DFT results

AM05 gives SrCaSe4 [C2] a mixing enthalpy with respect to C2/c SrSe$_{2}$ and C2/c CaSe$_{2}$ of 1.200 meV per atom.
r²SCAN gives BaYAgSe3 [Cmcm] a ΔH$_{f}$ of -1.81 eV per atom.
PET-OMAD-S (machine-learned potential) predicts that GaAl2N3 [I4/mmm] (-0.8% biaxial strain in the (001) plane) has an E$_{strain}$ of 1.550 meV per atom and an average of the two in-plane principal stresses (tension taken as positive) of -3.682 GPa.
rev-vdW-DF2 gives Ca2HfZrP4 [P2/m] a near-Fermi-level density of states (DOS, window half-width ≈ 0.4 eV) of 0.150 states/eV per atom.
DFT-LDA gives WMoRu$_{3}$Ag$_{3}$ [Amm2, No. 38] a near-Fermi-level density of states (DOS, window half-width ≈ 0.2 eV) of 0.628 states/eV per atom.
GGA-PBEsol predicts that Hf$_{2}$SnN [R3m, No. 160] has a second-order elastic constant C$_{13}$ of 112.1 GPa, a second-order elastic constant C$_{33}$ of 277.0 GPa, a second-order elastic constant C$_{44}$ of 93.06 GPa, a Drude plasma energy ħω_p averaged over directions of 5.305 eV, an unscreened plasma energy in the basal plane of 6.039 eV and a c-axis Drude plasma frequency of 3.390 eV.
AFQMC gives SrMg$_{2}$H$_{6}$ [P-31m, No. 162] a cohesive energy per atom of 2.494 eV per atom.
r²SCAN predicts that PbPtO4 [I41md] (on the lattice of SnPtO4) has a softest optical mode frequency at q = 0 (negative if unstable) of -150.3 cm-1.
r2SCAN+D3(BJ)-ATM gives HfZrSe$_{2}$Te$_{2}$ [Cm, No. 8] (ε$_{biax}$ = -3% in the (100) plane) an atomic volume of 27.1 A^3/atom.
r²SCAN predicts that PbBi2TiO6 [R3] has a ΔH$_{f}$ of -1.81 eV per atom.
GGA-PBEsol predicts that Ba$_{2}$In$_{2}$O$_{5}$ [C2/m, No. 12] has a static dielectric constant of 16.5.
HSE predicts that Ta6WPt [I4/mmm] has a near-Fermi-level density of states (DOS, window half-width ≈ 0.2 eV) of 0.493 states/eV per atom, an arithmetic mean of the Voigt and Reuss shear moduli of 95.23 GPa, a VRH-averaged elastic modulus E of 251.7 GPa, a second-order elastic constant C$_{11}$ of 383.4 GPa, a second-order elastic constant C$_{12}$ of 164.7 GPa and a second-order elastic constant C$_{13}$ of 184.6 GPa.
GGA-PBEsol gives Al$_{3}$In$_{3}$SbAs$_{5}$ [Cm, No. 8] a bulk elastic modulus of 55 GPa.
GGA-PBEsol predicts that ordered In0.2Ga0.2Al0.6N [#44] has a static dielectric constant of 10.0.
r²SCAN gives CaZr2TeO8 [Cmmm] (-1.5% biaxial strain in the (001) plane) (remark: without LO-TO splitting) a highest-frequency Γ mode without LO–TO splitting of 822 cm-1.
GFN1-xTB (tight binding) gives InGaN$_{2}$ [R-3m, No. 166] (ε$_{biax}$ = -0.8% in the (10-10) plane) an E$_{strain}$ of 1.096 meV per atom and an average of the two in-plane principal stresses (tension taken as positive) of -1.746 GPa.
SevenNet-0 (machine-learned potential) predicts that HfAgGa [P-6m2, No. 187] has a second-order elastic constant C$_{44}$ of 31.09 GPa, a ν$_{VRH}$ of 0.380, an aggregate compressional wave velocity V$_{P}$ of 3.691 km s⁻¹, a polycrystalline shear wave velocity of 1.624 km s⁻¹ and a Debye temperature derived from elastic moduli of 207.3 K.
HSE06+D3 gives Si$_{2}$SeS$_{3}$ [P2$_{1}$, No. 4] a calculated band-gap energy of 4.02 eV.
GGA-PBEsol predicts that zircon LuVO$_{4}$ has an orientation-averaged phonon thermal conductivity at 300 K of 6.473 W/(m K), a κ$_{lat}$ ⊥ c at 300 K of 6.085 W/(m K), a lattice thermal conductivity in the c direction at 300 K of 7.250 W/(m K) and a direction-averaged lattice contribution to the thermal conductivity at 300 K with every element isotopically pure of 6.479 W/(m K). As measured, it has a thermal conductivity of 8 W/(m K) (single crystal, along c, undoped, approximate literature average) and a thermal conductivity of 7.96 W/(m K) (zircon type, along a).
GGA-PBEsol predicts that B$_{3}$GaAs$_{4}$ [P3m1, No. 156] (constrained to the B$_{3}$GaP$_{4}$ lattice) has a near-Fermi-level density of states (DOS, window half-width ≈ 0.2 eV) of 0.133 states/eV per atom.
optB88-vdW predicts that W$_{4}$Te$_{5}$Se$_{3}$ [Cm, No. 8] has a hole effective mass (harmonic mean over directions) of 1.206 m0.
MACE-MPA-0 (machine-learned potential) predicts that BaCa [R-3m] has a ΔH$_{f}$ of 0.05 eV per atom.
PET-OMAD-S (machine-learned potential) gives Pb$_{4}$SSe$_{2}$Te [C2/m, No. 12] an arithmetic mean of the Voigt and Reuss shear moduli of 25.32 GPa, a VRH-averaged elastic modulus E of 64.44 GPa, a ν$_{VRH}$ of 0.272, an aggregate compressional wave velocity V$_{P}$ of 3.136 km s⁻¹, a polycrystalline shear wave velocity of 1.754 km s⁻¹ and a Debye temperature derived from elastic moduli of 189.4 K.
PET-MAD-S 1.6 (machine-learned potential) gives MgLaAg$_{2}$Zn$_{2}$ [P-3m1, No. 164] an atomic volume of 20.5 A^3/atom.
GGA-PBEsol predicts that Ta$_{2}$FeCoPd$_{4}$ [Cmmm, No. 65] has a softest optical mode frequency at q = 0 (negative if unstable) of 73.18 cm-1.
BEEF-vdW predicts that BaSi2 [P6/mmm] (-0.5% uniaxial strain along [11-20]) has a softest optical mode frequency at q = 0 (negative if unstable) of -67.54 cm-1.
HSE predicts that CsNaCdO$_{2}$ [C2/m, No. 12] has an atomic volume of 19.1 A^3/atom.
HSE predicts that NaAsCO [R-3] has a calculated lowest direct band-gap energy E$_{dir}$ of 2.468 eV.
PET-OMAD-S (machine-learned potential) gives Ca$_{3}$PCl$_{3}$ perovskite an atomic volume of 25.4 A^3/atom. In the lab, it shows a volume of 26.22 Å³/atom (diffraction).
rVV10 gives Ti$_{6}$PdSn [Pm-3, No. 200] a near-Fermi-level density of states (DOS, window half-width ≈ 0.2 eV) of 1.219 states/eV per atom.
r²SCAN gives Ca$_{2}$NF [R-3m, No. 166] a calculated band-gap energy of 2.41 eV.
SevenNet-l3i5 (machine-learned potential) gives YAg4In [F-43m] an arithmetic mean of the Voigt and Reuss shear moduli of 14.88 GPa, a VRH-averaged elastic modulus E of 41.91 GPa, a second-order elastic constant C$_{11}$ of 88.97 GPa, a second-order elastic constant C$_{12}$ of 69.51 GPa, a second-order elastic constant C$_{44}$ of 19.79 GPa and a ν$_{VRH}$ of 0.408.